DFT results

[PBEsol] cubic KCrH3 [No. 221]: min. optical phonon freq. at Γ (imag. as negative) = 181.1 cm-1
[r²SCAN] trigonal ReMoWSe9 [No. 156]: computed electronic band gap = 0.00 eV
[PBEsol] lonsdaleite (C) [P63/mmc], at 8 GPa: V/N = 5.5 A^3/atom [measured: C (P63/mmc) at ambient pressure: volume = 5.66 Å³/atom (diffraction)]
[LDA] trigonal HfTe2 (hafnium(IV) telluride) [No. 164]: density of states within about 0.2 eV of the Fermi energy = 0.303 states/eV per atom, average vF = 5.162 10⁵ m/s
[HSEsol] GeS, sheet, -0.5% biaxial strain in its plane: electron affinity χ = 3.23 eV
[PBE+D3] rhombohedral CdZnSn2O6 [No. 146]: E_f = -1.40 eV per atom
[PBE] perovskite potassium trifluoronickelate, (001) plane strained biaxially by +1.5%: magnetization M = 0.00 μB per atom
[MACE-MPA-0 (machine-learned potential)] Sn2Ge3Si3 [P3m1]: bulk elastic modulus = 62 GPa
[PBEsol] tetragonal Pb2NbSnO6 [No. 123] (remark: doubtful: it includes the strain energy of another functional's geometry): E_f = -1.84 eV per atom
[rigid-ion Morse (force field)] rhombohedral SrGeO3 (strontium metagermanate) [No. 155], at 5 GPa: min. optical phonon freq. at Γ (imag. as negative) = 55.20 cm-1
[r²SCAN+D3(BJ)] WNb3Se7Te [P3m1], +1.5% biaxial strain in the (0001) plane, other dimensions held (remark: doubtful): density of states within about 0.4 eV of the Fermi energy = 0.551 states/eV per atom
[r²SCAN] hexagonal TiZrN2 [No. 187]: density of states within about 0.2 eV of the Fermi energy = 0.277 states/eV per atom, average vF = 4.167 10⁵ m/s
[r²SCAN] monoclinic Sc2In3AlN6 [No. 6], -2% uniaxial strain parallel to [100]: length of lattice vector a = 5.409 Å, b-axis lattice constant = 3.229 Å, unit-cell parameter c = 7.875 Å, ρ = 6.584 g/cm^3, average nearest-neighbor distance = 2.192 Å, distance from nitrogen to the closest atom in its first coordination shell = 2.110 Å
[PBE] hafnium indium carbide MAX phase [No. 194], (0001) plane strained biaxially by +1.5%: density of states within about 0.2 eV of the Fermi energy = 0.252 states/eV per atom, ΔE vs. the undeformed cell = 7.573 meV atom⁻¹, average of the two in-plane principal stresses (tension taken as positive) = 4.456 GPa
[PBE] monoclinic MnFe3 [No. 12] (remark: doubtful): length of lattice vector a = 8.328 Å, b-axis lattice constant = 2.485 Å, unit-cell parameter c = 4.370 Å, ρ = 8.284 g/cm^3, average nearest-neighbor distance = 2.485 Å, lattice parameter β (conventional cell) = 99.51 °
[PBE] CoNiGe2 [Pmm2], on the lattice of CoNiSn2: density of states within about 0.2 eV of the Fermi energy = 0.615 states/eV per atom, average vF = 2.549 10⁵ m/s, DOS spin polarization near EF = -49.54 %, largest on-site spin moment = 0.946 μB
[PBEsol] rhombohedral LaNdH6 [No. 166], (0001) plane strained biaxially by +1.5%: magnetization M = 0.39 μB per atom
[LDA] rhombohedral WHfCAl [No. 160]: density of states within about 0.2 eV of the Fermi energy = 0.449 states/eV per atom, average vF = 3.965 10⁵ m/s
[r²SCAN] orthorhombic HgZn3Se2Te2 [No. 25], (001) plane strained biaxially by +1%: ΔE vs. the undeformed cell = 0.952 meV atom⁻¹, average of the two in-plane principal stresses (tension taken as positive) = 0.596 GPa
[LDA] W2TeO9 [Cmmm], +1.5% shear strain between [100] and [001]: harmonic mean of the directional hole effective masses = 1.681 m_e
[PW91] rock-salt ScN [Fm-3m], +2.4% biaxial strain in the (001) plane: computed electronic band gap = 0.00 eV [measured: unstrained ScN (Fm-3m): band gap = 0.9 eV]
[Stillinger-Weber (force field)] trigonal HgCdSTe [No. 156], -0.75% uniaxial strain parallel to [11-20]: min. optical phonon freq. at Γ (imag. as negative) = 59.90 cm-1
[r²SCAN] trigonal NbSiC2 [No. 156]: V/N = 12.2 A^3/atom
[PBEsol] dolomite-type CaB2SnO6, at 3 GPa: length of lattice vector a = 4.856 Å, unit-cell parameter c = 15.81 Å, ρ = 4.265 g/cm^3, average nearest-neighbor distance = 1.542 Å [measured: CaB2SnO6 (nordenskiöldine, R-3) at ambient pressure: a = 4.853 Å, density = 4.189 g/cm³ (X-ray density from cell)]